Relaxed structures from a DFT study of Cd on Mg's site in MgF2 (P42/mnm)

They can include metastable forms and reference structures, such as a clean host or a free molecule. Learned potentials proposed many of the starting structures, and made any amorphous part.

A periodic cell (CdF52Mg25, charge +1, net moment 1 μB), relaxed in DD-RSH-CAM with forces of up to 0.52 eV/Å left:
78
Lattice="9.2388 0 -3.0447 0 4.6194 -9.1341 4.6194 9.2388 0" pbc="T T T"
Cd 9.234 4.62 -12.165
Mg 6.843 7.011 -10.661
F 10.169 8.312 -10.657
F 10.135 12.94 -10.655
F 8.358 5.507 -10.621
F 8.364 10.091 -10.646
Mg 11.496 11.5 -10.61
F 6.033 6.032 -9.159
F 7.836 7.805 -9.158
Mg 4.623 4.627 -9.138
F 10.652 6.021 -9.14
F 1.452 6.055 -9.137
F 3.217 7.841 -9.138
Mg 9.259 9.188 -9.121
Mg 4.608 9.271 -9.138
F 10.624 10.628 -9.114
F 6.017 10.686 -9.141
F 7.808 12.464 -9.143
F 12.437 12.466 -9.145
Mg 9.297 4.559 -9.013
F 12.944 10.18 -7.683
F 5.509 3.729 -7.626
F 3.719 5.536 -7.619
F 8.346 5.511 -7.601
Mg 6.934 6.923 -7.611
Mg 2.376 6.971 -7.568
F 5.526 8.343 -7.644
F 10.148 8.314 -7.6
F 8.341 10.105 -7.628
F 3.71 10.155 -7.619
Mg 6.986 11.509 -7.584
Mg 11.522 11.568 -7.613
F 0.97 3.65 -7.432
F 3.254 3.193 -6.074
F 7.798 3.243 -6.101
Mg 4.623 4.628 -6.093
Mg 9.218 4.61 -6.058
F 6.028 6.032 -6.093
F 10.631 6.005 -6.11
F 7.835 7.826 -6.088
F 3.232 7.852 -6.069
Mg 4.645 9.247 -6.121
Mg 9.24 9.229 -6.087
F 6.066 10.613 -6.077
F 10.61 10.664 -6.105
F 12.896 10.206 -4.744
Mg 2.342 2.29 -4.565
Mg 6.878 2.348 -4.594
F 10.152 3.702 -4.559
F 5.522 3.752 -4.551
F 3.715 5.544 -4.58
Mg 2.312 6.929 -4.567
Mg 6.93 6.933 -4.569
Mg 11.486 6.887 -4.61
F 5.518 8.346 -4.58
F 10.145 8.322 -4.561
F 8.354 10.128 -4.553
F 0.92 3.676 -4.494
F 8.337 5.514 -4.537
Mg 4.568 9.296 -3.165
F 3.24 3.23 -3.065
Mg 4.603 4.67 -3.059
F 1.427 1.391 -3.032
F 6.052 1.396 -3.036
F 7.845 3.173 -3.038
Mg 9.254 4.589 -3.041
F 10.646 6.017 -3.039
F 6.026 6.053 -3.023
F 3.211 7.837 -3.038
F 7.829 7.827 -3.022
F 12.41 7.804 -3.043
Mg 9.241 9.23 -3.041
Mg 2.369 2.361 -1.57
F 5.507 8.35 -1.562
F 3.726 0.918 -1.524
F 5.497 3.769 -1.532
F 3.694 5.548 -1.523
Mg 7.017 6.851 -1.52
